formula, symmetry, case, method, bulk modulus B0 [GPa], measured
B2 CoFe, "Pm-3m, #221", -, PBE, 192, bulk modulus = 188 GPa (300 K)
HfV2C2Si, "P3m1, #156", -, MACE-MPA-0 (machine-learned potential), 178, -
ThPd4Al8, "I4/mmm, #139", -, PET-OMat-S (machine-learned potential), 121, -
MgGa3, Pm-3m, on the lattice of LuGa3, r2SCAN, 52, -
zinc-blende SiGe, -, -, PBE, 75, -
CoAuTl3, "P3m1, #156", -, MACE-MPA-0 (machine-learned potential), 42, -
In5PAs4, Cm, -, PET-OMat-S+D3(BJ) (machine-learned potential), 56, -
HfTaNbN3, P21/m, -, PET-OMat-S (machine-learned potential), 275, -